DFT results

Within EAM (force field), hcp Cu is found to have an isotropic shear modulus μ (Hill approximation) of 45.02 GPa, a polycrystalline Young's modulus (Hill) of 122.2 GPa, a second-order elastic constant C11 of 221.4 GPa, a second-order elastic constant C12 of 127.5 GPa, a second-order elastic constant C13 of 80.80 GPa and a second-order elastic constant C33 of 265.0 GPa. When Cu (Fm-3m) is measured, the shear modulus is 45 GPa (291 K). When Cu (fcc, Fm-3m) is measured, the Young's modulus is 125 GPa (298 K).
Within PET-OMat-S (machine-learned potential), L12 MnNi3 (Pm-3m) is found to have an isotropic shear modulus μ (Hill approximation) of 90.45 GPa, a polycrystalline Young's modulus (Hill) of 232.0 GPa, a second-order elastic constant C11 of 246.6 GPa, a second-order elastic constant C12 of 143.7 GPa, a second-order elastic constant C44 of 131.9 GPa and a VRH Poisson's ratio of 0.283.
Within GFN1-xTB (tight binding), MoIr9 (P-6m2) is found to have an isotropic shear modulus μ (Hill approximation) of 53.78 GPa, a polycrystalline Young's modulus (Hill) of 147.3 GPa, a second-order elastic constant C11 of 333.1 GPa, a second-order elastic constant C12 of 90.03 GPa, a second-order elastic constant C13 of 148.6 GPa and a second-order elastic constant C33 of 254.4 GPa.
Within BLYP, cristobalite-type BPO4 (I-4) is found to have an isotropic shear modulus μ (Hill approximation) of 61.16 GPa, a polycrystalline Young's modulus (Hill) of 136.3 GPa, a second-order elastic constant C11 of 149.8 GPa, a second-order elastic constant C12 of -35.85 GPa and a second-order elastic constant C13 of 43.43 GPa.
Within PET-OMat-S (machine-learned potential), Ta2VO6 (Cmmm) is found to have an isotropic shear modulus μ (Hill approximation) of 83.76 GPa, a polycrystalline Young's modulus (Hill) of 218.0 GPa, a total-energy difference E − E(ordered P42/mnm) of 50.12 meV/atom, a VRH Poisson's ratio of 0.301, a longitudinal wave velocity of the polycrystalline aggregate of 6.128 km/s and a S-wave velocity of the polycrystalline material of 3.269 km/s.
LuIn3 (Pm-3m) was studied in CHGNet 0.3.0 (machine-learned potential), where its isotropic shear modulus μ (Hill approximation) equals 5.52 GPa, its polycrystalline Young's modulus (Hill) equals 16.05 GPa, its second-order elastic constant C11 equals 62.54 GPa, its second-order elastic constant C12 equals 55.19 GPa, its second-order elastic constant C44 equals 7.26 GPa and its VRH Poisson's ratio equals 0.454.
Within Stillinger-Weber (force field), Hg4ZnS2Te3 (R3m) is found to have an isotropic shear modulus μ (Hill approximation) of 16.70 GPa, a polycrystalline Young's modulus (Hill) of 45.13 GPa, a second-order elastic constant C11 of 71.80 GPa, a second-order elastic constant C12 of 39.07 GPa, a second-order elastic constant C13 of 38.22 GPa and a second-order elastic constant C33 of 81.66 GPa.
Cd5Se4Te (I-4m2) was studied in PET-OMat-S (machine-learned potential), where its isotropic shear modulus μ (Hill approximation) equals 15.16 GPa, its polycrystalline Young's modulus (Hill) equals 40.61 GPa, its second-order elastic constant C11 equals 67.10 GPa, its second-order elastic constant C12 equals 23.80 GPa, its second-order elastic constant C13 equals 36.02 GPa and its second-order elastic constant C33 equals 53.80 GPa.
Within LDA, ScBN2 (P4/mmm) is found to have an isotropic shear modulus μ (Hill approximation) of 140.8 GPa, a polycrystalline Young's modulus (Hill) of 350.5 GPa, a second-order elastic constant C11 of 492.3 GPa, a second-order elastic constant C12 of 56.44 GPa, a second-order elastic constant C13 of 145.2 GPa and a second-order elastic constant C33 of 383.9 GPa.
Ni2Ag3Cu2Ga (Pmmm) was studied in PET-OMat-S (machine-learned potential), where its isotropic shear modulus μ (Hill approximation) equals 39.11 GPa, its polycrystalline Young's modulus (Hill) equals 106.2 GPa, its VRH Poisson's ratio equals 0.358, its longitudinal wave velocity of the polycrystalline aggregate equals 4.331 km/s, its S-wave velocity of the polycrystalline material equals 2.038 km/s and its Debye temperature Θ_D from the average sound velocity equals 282.9 K.
NiCuSn2 (P-6m2) was studied in PET-OMat-S (machine-learned potential), where its isotropic shear modulus μ (Hill approximation) equals 31.21 GPa, its polycrystalline Young's modulus (Hill) equals 83.96 GPa, its second-order elastic constant C11 equals 121.1 GPa, its second-order elastic constant C12 equals 84.73 GPa, its second-order elastic constant C13 equals 66.84 GPa and its second-order elastic constant C33 equals 132.9 GPa.
Within MACE-MPA-0 (machine-learned potential), Mg6ZnS7 (I-4m2) is found to have an isotropic shear modulus μ (Hill approximation) of 20.83 GPa, a polycrystalline Young's modulus (Hill) of 55.82 GPa, a second-order elastic constant C11 of 93.75 GPa, a second-order elastic constant C12 of 30.99 GPa, a second-order elastic constant C13 of 50.01 GPa and a second-order elastic constant C33 of 73.83 GPa.
InB2AlN4 (P-4m2) was studied in r2SCAN, where its isotropic shear modulus μ (Hill approximation) equals 144.3 GPa, its polycrystalline Young's modulus (Hill) equals 362.4 GPa, its second-order elastic constant C11 equals 485.1 GPa, its second-order elastic constant C12 equals 63.27 GPa and its second-order elastic constant C13 equals 165.2 GPa.
AlBNP (P3m1) was studied in r2SCAN, where its isotropic shear modulus μ (Hill approximation) equals 127.5 GPa, its polycrystalline Young's modulus (Hill) equals 308.4 GPa, its second-order elastic constant C11 equals 393.7 GPa, its second-order elastic constant C12 equals 83.45 GPa and its second-order elastic constant C13 equals 57.92 GPa.
TiWN2 (Pmm2) was studied in PET-MAD-S 1.6 (machine-learned potential), where its isotropic shear modulus μ (Hill approximation) equals 218.7 GPa, its polycrystalline Young's modulus (Hill) equals 522.4 GPa, its VRH Poisson's ratio equals 0.194, its longitudinal wave velocity of the polycrystalline aggregate equals 7.261 km/s, its S-wave velocity of the polycrystalline material equals 4.473 km/s and its Debye temperature Θ_D from the average sound velocity equals 685.2 K.
Within PET-OMat-S+D3(BJ) (machine-learned potential), HfZrCl8 (P2) is found to have an isotropic shear modulus μ (Hill approximation) of 6.06 GPa, a polycrystalline Young's modulus (Hill) of 15.44 GPa and a VRH Poisson's ratio of 0.274.
Ga4Te2SeS (P3m1) was studied in SevenNet-l3i5+D3(BJ) (machine-learned potential), where its isotropic shear modulus μ (Hill approximation) equals 10.01 GPa, its polycrystalline Young's modulus (Hill) equals 26.63 GPa, its second-order elastic constant C11 equals 55.69 GPa, its second-order elastic constant C12 equals 27.88 GPa, its second-order elastic constant C13 equals 13.87 GPa and its second-order elastic constant C33 equals 30.47 GPa.
Within SevenNet-l3i5 (machine-learned potential), NiCuAl2 (Cmmm) is found to have an isotropic shear modulus μ (Hill approximation) of 44.50 GPa, a polycrystalline Young's modulus (Hill) of 120.1 GPa, a VRH Poisson's ratio of 0.349, a longitudinal wave velocity of the polycrystalline aggregate of 6.216 km/s, a S-wave velocity of the polycrystalline material of 2.994 km/s and a Debye temperature Θ_D from the average sound velocity of 408.7 K.
Within GFN1-xTB (tight binding), cubic BAs is found to have an isotropic shear modulus μ (Hill approximation) of 128.7 GPa, a polycrystalline Young's modulus (Hill) of 303.6 GPa, a second-order elastic constant C11 of 289.4 GPa, a second-order elastic constant C12 of 92.40 GPa and a second-order elastic constant C44 of 153.9 GPa. Measurements on it find a shear modulus of 128 GPa (zincblende, single crystal, averaged), a Young's modulus of 388 GPa (cubic, single crystal), a C11 of 291 GPa (single crystal, 295 K, picosecond interferometry), a C12 of 79.5 GPa (zinc blende, single crystal, from C11 and literature bulk modulus) and a C44 of 173 GPa (single crystal, 295 K, picosecond interferometry).
cubic K3Bi (Fm-3m) was studied in SevenNet-l3i5 (machine-learned potential), where its isotropic shear modulus μ (Hill approximation) equals 4.55 GPa, its polycrystalline Young's modulus (Hill) equals 12.15 GPa, its second-order elastic constant C11 equals 13.35 GPa, its second-order elastic constant C12 equals 11.69 GPa, its second-order elastic constant C44 equals 11.50 GPa and its VRH Poisson's ratio equals 0.335.
Within PET-OMat-S (machine-learned potential), monoclinic HfO2 is found to have an isotropic shear modulus μ (Hill approximation) of 97.80 GPa, a polycrystalline Young's modulus (Hill) of 253.7 GPa, a VRH Poisson's ratio of 0.297, a longitudinal wave velocity of the polycrystalline aggregate of 5.823 km/s, a S-wave velocity of the polycrystalline material of 3.130 km/s and a Debye temperature Θ_D from the average sound velocity of 458.7 K. Experiment gives HfO2 (P21/c) a shear modulus of 109.2 GPa (powder, sonic resonance at room temperature), a Young's modulus of 240 GPa (monoclinic, 298 K) and a Debye temperature of 484 K (polycrystal, from elastic constants, from sonic-resonance elastic moduli). Experiment gives HfO2 (phase not stated) a Poisson's ratio of 0.2.
Within MACE-MPA-0 (machine-learned potential), BaCaHf2O6 (P4mm) is found to have an isotropic shear modulus μ (Hill approximation) of 54.57 GPa, a polycrystalline Young's modulus (Hill) of 145.1 GPa, a second-order elastic constant C11 of 266.7 GPa, a second-order elastic constant C12 of 98.21 GPa, a second-order elastic constant C13 of 82.67 GPa and a second-order elastic constant C33 of 223.3 GPa.
Ti7NiSi8 (Cm) was studied in MACE-MPA-0 (machine-learned potential), where its isotropic shear modulus μ (Hill approximation) equals 64.12 GPa and its polycrystalline Young's modulus (Hill) equals 166.7 GPa.
Ba3GeSe4 (Pm-3m) was studied in PET-MAD-S 1.6 (machine-learned potential), where its isotropic shear modulus μ (Hill approximation) equals 24.07 GPa, its polycrystalline Young's modulus (Hill) equals 60.98 GPa, its second-order elastic constant C11 equals 99.75 GPa, its second-order elastic constant C12 equals 15.43 GPa, its second-order elastic constant C44 equals 16.24 GPa and its VRH Poisson's ratio equals 0.267.
TiMoCoAl (F-43m) was studied in PET-OMat-S (machine-learned potential), where its isotropic shear modulus μ (Hill approximation) equals 35.42 GPa, its polycrystalline Young's modulus (Hill) equals 98.71 GPa, its second-order elastic constant C11 equals 182.0 GPa, its second-order elastic constant C12 equals 140.8 GPa, its second-order elastic constant C44 equals 50.84 GPa and its VRH Poisson's ratio equals 0.394.
Mg5S3Se2 (R3m) was studied in MACE-MPA-0 (machine-learned potential), where its isotropic shear modulus μ (Hill approximation) equals 18.50 GPa, its polycrystalline Young's modulus (Hill) equals 49.60 GPa, its second-order elastic constant C11 equals 78.44 GPa, its second-order elastic constant C12 equals 42.91 GPa, its second-order elastic constant C13 equals 34.80 GPa and its second-order elastic constant C33 equals 84.54 GPa.
Within revTPSS, cubic PbTiO3 (Pm-3m) is found to have an isotropic shear modulus μ (Hill approximation) of 103.6 GPa, a polycrystalline Young's modulus (Hill) of 263.2 GPa, a second-order elastic constant C11 of 336.9 GPa, a second-order elastic constant C12 of 117.3 GPa and a second-order elastic constant C44 of 99.74 GPa. As measured, it has a C11 of 234 GPa (cubic paraelectric, 783 K) and a C44 of 62 GPa (cubic paraelectric, 783 K). As measured, PbTiO3 (P4mm) has a Young's modulus of 81 GPa (298 K).
Within PBE+SOC, BaCa3 (Fm-3m) is found to have an isotropic shear modulus μ (Hill approximation) of 7.64 GPa, a polycrystalline Young's modulus (Hill) of 19.49 GPa, a second-order elastic constant C11 of 18.31 GPa, a second-order elastic constant C12 of 12.55 GPa, a second-order elastic constant C44 of 14.33 GPa and a VRH Poisson's ratio of 0.276.
SnSiO4 (Pnc2) was studied in MACE-MPA-0 (machine-learned potential), where its isotropic shear modulus μ (Hill approximation) equals 56.23 GPa, its polycrystalline Young's modulus (Hill) equals 148.2 GPa, its VRH Poisson's ratio equals 0.318, its longitudinal wave velocity of the polycrystalline aggregate equals 6.063 km/s, its S-wave velocity of the polycrystalline material equals 3.131 km/s and its Debye temperature Θ_D from the average sound velocity equals 481.7 K.
LuAgV4O12 (P-1) was studied in MACE-MPA-0 (machine-learned potential), where its isotropic shear modulus μ (Hill approximation) equals 23.78 GPa, its polycrystalline Young's modulus (Hill) equals 64.59 GPa, its VRH Poisson's ratio equals 0.358, its longitudinal wave velocity of the polycrystalline aggregate equals 5.211 km/s, its S-wave velocity of the polycrystalline material equals 2.450 km/s and its Debye temperature Θ_D from the average sound velocity equals 327.2 K.
Ti3Cu (Pm-3n) was studied in EAM (force field), where its isotropic shear modulus μ (Hill approximation) equals 26.43 GPa, its polycrystalline Young's modulus (Hill) equals 72.61 GPa, its second-order elastic constant C11 equals 210.5 GPa, its second-order elastic constant C12 equals 38.65 GPa, its second-order elastic constant C44 equals 8.55 GPa and its VRH Poisson's ratio equals 0.374.
ScGa5N6 (Cm) was studied in GFN1-xTB (tight binding), where its isotropic shear modulus μ (Hill approximation) equals 40.30 GPa, its polycrystalline Young's modulus (Hill) equals 106.9 GPa, its VRH Poisson's ratio equals 0.326, its longitudinal wave velocity of the polycrystalline aggregate equals 5.404 km/s, its S-wave velocity of the polycrystalline material equals 2.744 km/s and its Debye temperature Θ_D from the average sound velocity equals 396.1 K.